Computed values

At the r²SCAN+SOC level, Ru3CuAl2 (P3m1) shows a mean atomic volume of 13.7 Å³ per atom.
At the HSE06 level, trigonal GeSn6C (P3m1) ((0001) plane strained biaxially by +1.2%) shows a mean atomic volume of 29.0 Å³ per atom.
At the r2SCAN level, rhombohedral Pb2Si3C4Ge (R3m) (at a pressure of 6 GPa) shows a mean atomic volume of 14.7 Å³ per atom.
Experiment gives LaSF (P4/nmm) a volume of 18.96 Å³/atom (diffraction). At the PBEsol level, rhombohedral lanthanum fluoride sulfide (R-3m) shows a mean atomic volume of 22.5 Å³ per atom.
According to r²SCAN+D3(BJ), monoclinic In2Al4Se5S (Cm) has a mean atomic volume of 26.1 Å³ per atom.
At the r2SCAN level, rhombohedral CaSb2SnO6 (R3) (remark: doubtful) shows a mean atomic volume of 16.5 Å³ per atom.
According to PBEsol, orthorhombic B3NP2 (Imm2) (uniaxial strain ∥ [010]: -3%) has a mean atomic volume of 9.3 Å³ per atom.
According to rSCAN, orthorhombic IrAsTe (Pmn21) has a mean atomic volume of 20.7 Å³ per atom.
According to HISS, tetragonal HfRuVSi2 (I-4m2) (remark: doubtful) has a mean atomic volume of 15.2 Å³ per atom.
At the HSE06 level, orthorhombic Ba2MgCdAu4Zn2 (C222) shows a mean atomic volume of 24.6 Å³ per atom.
According to HSE06, LaCu2Au (P4/mmm) has a mean atomic volume of 21.0 Å³ per atom.
At the LDA level, orthorhombic Ba2PdO4 (Cmmm) shows a mean atomic volume of 18.4 Å³ per atom.
At the r2SCAN level, tetragonal Cd2Cu (I4/mmm) shows a mean atomic volume of 17.5 Å³ per atom.
According to TM, rhombohedral Al2PAs (R3m) has a mean atomic volume of 21.4 Å³ per atom.
According to LDA, trigonal SnSi3Ge4 (P3m1) has a mean atomic volume of 22.5 Å³ per atom.
According to PBEsol, rhombohedral KRb2Cu3P2 (R-3m) has a mean atomic volume of 24.3 Å³ per atom.
At the SOGGA level, hexagonal Ti4SeS (P-6m2) shows a mean atomic volume of 16.0 Å³ per atom.
In the lab, unstrained Ta3Sn (Pm-3n) shows a volume of 18.36 Å³/atom (diffraction). According to r²SCAN+SOC, A15 Ta3Sn ((001) plane strained biaxially by -2.4%) has a mean atomic volume of 18.0 Å³ per atom.
At the rev-vdW-DF2 level, rhombohedral In3GaSe3S (R3m) shows a mean atomic volume of 28.2 Å³ per atom.
At the r²SCAN+D3(BJ) level, trigonal Ga6Se5S (P3m1) shows a mean atomic volume of 24.0 Å³ per atom.
According to HSE12s, tetragonal BaLaRu2Ge2 (P4mm) has a mean atomic volume of 25.1 Å³ per atom.
At the r2SCAN level, tetragonal Fe6ZnGe (P4/mmm) ((001) plane strained biaxially by +0.8%) shows a mean atomic volume of 12.1 Å³ per atom.
According to PET-OMAD-S (machine-learned potential), monoclinic In2SSe2 (Cc) has a mean atomic volume of 27.9 Å³ per atom.
At the PET-MAD-S 1.6 (machine-learned potential) level, rhombohedral In7As2P5 (R3m) shows a mean atomic volume of 26.5 Å³ per atom.
According to PBEsol, tetragonal Y2CoPtB (P4/mmm) ((110) plane strained biaxially by -1.5%) has a mean atomic volume of 17.6 Å³ per atom.
In the lab, unstrained SrZnO2 (Pnma) shows a volume of 13.90 Å³/atom (diffraction). According to r²SCAN+D4, SrZnO2 (R-3m) (+1% biaxial strain in the (10-10) plane) has a mean atomic volume of 18.8 Å³ per atom.
According to r2SCAN, Ba2BiNbO6 (R-3) (-1% biaxial strain in the (0001) plane) has a mean atomic volume of 15.6 Å³ per atom.
At the BEEF-vdW level, tetragonal Zn2OS (I-42d) ((100) plane strained biaxially by -2.4%) shows a mean atomic volume of 15.8 Å³ per atom.
At the SCAN+rVV10 level, RbGaGeBr2Cl4 (C2) shows a mean atomic volume of 30.5 Å³ per atom.
At the MACE-MPA-0 (machine-learned potential) level, tetragonal WRuAl2 (I4/mmm) shows a mean atomic volume of 14.6 Å³ per atom.
According to HSE06, cubic Li6PO5Br (F-43m) has a mean atomic volume of 10.9 Å³ per atom.
At the HSE06 level, trigonal ZrCo2P2 (P-3m1) (uniaxial strain ∥ [11-20]: +2%) shows a mean atomic volume of 13.7 Å³ per atom.